Calculated properties

Compound  Symmetry  Case  lab value  Theory  Remark  Electron affinity (EA) [eV]
Ge2Si(100) surface  No. 74  d_slab = 7.9 Å, hydrogen termination  -  DFT (r2SCAN)  -  3.19
GeSiO4(001) surface  No. 4  14.1 Å slab  -  HSE06@PBE  -  4.55
ScAlN2  -  (110) film, about 8 Å thick ({100} on the underlying cubic axes), with Lu for the outermost Sc  -  DFT-PBE  -  1.53
Hg2AsI  R3m  (11-20) surface, 4.5 Å film  -  DFT-PBE  -  2.94
Hf3S4Se2  -  sheet  -  DFT-PBEsol  -  5.13
AlBP2  -  Si substituting for Al in a sheet, 1 in 8  -  DFT-PBEsol  -  3.80
red copper oxide(111) surface  No. 224  10.0 Å slab  Cu2O (cuprite, Pn-3m): electron affinity = 3.2 eV  DFT-PBE  -  4.36
Zr2SSe3  No. 8  two-dimensional crystal, 2L  -  rev-vdW-DF2  doubtful  5.42
CaCd2C3N6(010) surface  No. 12  10.7 Å slab  -  SCAN  -  2.67
lutetium orthotantalate(010) surface  No. 7  5.0 Å slab  -  DFT (r2SCAN)  -  3.27
MgZnO2(11-20) surface  No. 166  5.9 Å slab  -  DFT-PBE  -  3.52
Janus PtSSe  -  two-dimensional crystal, 2L  -  DFT (LDA)  doubtful  5.59
indium(II) selenide  No. 160  two-dimensional crystal, 3L  InSe (layered, R3m): electron affinity = 4.45 eV (few layers)  DFT (LDA)  -  4.80
PbSnO2  P4/nmm  sheet, 3 layers  -  DFT (LDA)  doubtful  2.78
LiCl  P63mc  (11-20) surface, 9.8 Å film  -  r2SCAN+D4  -  1.28
dipotassium hexafluorotitanate(10-10) surface  No. 164  4.9 Å slab  -  DFT (r2SCAN)  -  2.25
hexagonal diamond elemental silicon(0001) surface  No. 194  d_slab = 12.7 Å, hydrogen termination  -  DFT-PBE  -  3.81
wurtzite AlP  P63mc  (11-20) surface, 9.7 Å film  -  DFT (r2SCAN)  -  3.84
chalcopyrite AgGaSe2  I-42d  (110) surface, 6.3 Å film  -  vdW-DF2  -  4.46
wolframite-type manganese tungsten oxide(001) surface  -  10.0 Å slab  -  SCAN  -  4.29
CaCdF4(100) surface  No. 12  18.7 Å slab  -  HSE06@PBE  -  3.25
AlBN2  -  N-site C (C_{N}) (next to 2 B) in a sheet, 1 out of 16  -  optB88-vdW  -  4.43
gallium(III) antimonide(110) surface  -  12.8 Å slab  electron affinity = 4.06 eV (single crystal, (110) face, photoelectric threshold minus gap)  PBE+D3(BJ)  -  3.98
Ge3Si(11-20) surface  No. 156  d_slab = 9.9 Å, hydrogen termination  -  hybrid DFT (HSE06)  -  3.12